First-principles data

| Crystal | Symmetry | experiment | Method | Atomic volume [Å^3/atom] |
|---|---|---|---|---|
| 3R-LaCuO₂ | - | volume = 18.10 Å³/atom (diffraction) | LAK | 19 |
| orthorhombic ZnSO₄·7H₂O | P2₁2₁2₁ | - | BLYP | 10 |
| ScPd | Pm-3m | volume = 17.69 Å³/atom (diffraction) | optB86b-vdW | 18 |
| cubic NaBrO₃ | P2₁3 | volume = 15.09 Å³/atom (diffraction) | PBE+D3 | 15 |
| bcc Fe | - | volume = 11.78 Å³/atom (diffraction) | vdW-DF-cx | 11 |
| tetragonal Zn₃P₂S₈ | P4̄n2 | volume = 21.31 Å³/atom (diffraction) | SCAN | 21 |
| TmPt2 | Fd-3m | volume = 17.97 Å³/atom (diffraction) | SCAN | 18 |
| orthorhombic Mo₂C | - | - | B3LYP | 13 |
| fcc Ca | - | volume = 43.63 Å³/atom (299 K, diffraction) | vdW-DF-cx | 41 |
| monoclinic Bi₄O₃(BO₃)₂ | P2₁/c | volume = 13.55 Å³/atom (diffraction) | HSE06+D3 | 13 |
| rutile-type MgH₂ | - | volume = 10.27 Å³/atom (diffraction) | HSE | 10 |
| pyrite-type PtSb₂ | - | volume = 22.28 Å³/atom (diffraction) | vdW-DF2 | 26 |
| tetragonal BaLa₂ZnO₅ (barium lanthanum zinc oxide) | I4/mcm | volume = 15.38 Å³/atom (diffraction) | B3LYP | 16 |
| orthorhombic BaHgS₂ (barium mercury sulfide) | Pmc2₁ | volume = 27.86 Å³/atom (296 K, diffraction) | RPBE | 31 |
| orthorhombic NaMnF₃ (sodium manganese fluoride) | Pnma | volume = 12.76 Å³/atom (diffraction) | revTPSS | 13 |
| B20 MnSi | P213 | volume = 11.82 Å³/atom (diffraction) | r2SCAN+D3 | 12 |
| cubic Ru₂VSi (ruthenium vanadium silicide) | Fm3̄m | - | LAK | 13 |
| tetragonal KAg₂SbS₄ | I4̄2m | volume = 25.01 Å³/atom (diffraction) | r²SCAN | 25 |
| rhombohedral NaInO₂ (sodium indium oxide) | R3̄m | - | revPBE | 13 |
| C15 YRh₂ | - | volume = 17.56 Å³/atom (diffraction) | PET-OMATPES (a learned potential that was trained on r2SCAN), at its own relaxed structure and not DFT's | 18 |
| monoclinic InSb₂Se₄Br | C2/m | volume = 27.35 Å³/atom (293 K, diffraction) | AM05 | 28 |
| Heusler Ni₂HfAl | Fm3̄m | - | PBE0 | 14 |
| skutterudite CoP₃ | - | volume = 14.33 Å³/atom (diffraction) | r2SCAN+D3 | 14 |
| tetragonal intermetallic Zr₂Ga | I4/mcm | volume = 20.39 Å³/atom (diffraction) | r²SCAN | 20 |
| cubic KNbO₃ | - | KNbO3 (P4mm): volume = 12.98 Å³/atom (diffraction) | B3LYP | 13 |
| monoclinic ZrCl₄ (zirconium chloride) | P2/c | volume = 27.82 Å³/atom (diffraction) | r2SCAN0 | 30 |
| chrysoberyl (BeAl₂O₄) | - | volume = 8.14 Å³/atom (diffraction) | HSE | 8 |
| RbH2PO4 | I-42d | RbH2PO4 (Fdd2): volume = 13.04 Å³/atom (diffraction) | optB86b-vdW | 13 |
| CeNiC2 | Amm2 | - | r2SCAN+D3 | 13 |
| 2-MnP4 | P-1 | volume = 14.61 Å³/atom (diffraction) | r²SCAN | 14 |
| orthorhombic Mn₃B₄ (manganese boride) | Immm | volume = 8.24 Å³/atom (diffraction) | r²SCAN | 8 |
| tetragonal BiOCl | P4/nmm | volume = 18.59 Å³/atom (diffraction) | SCAN | 19 |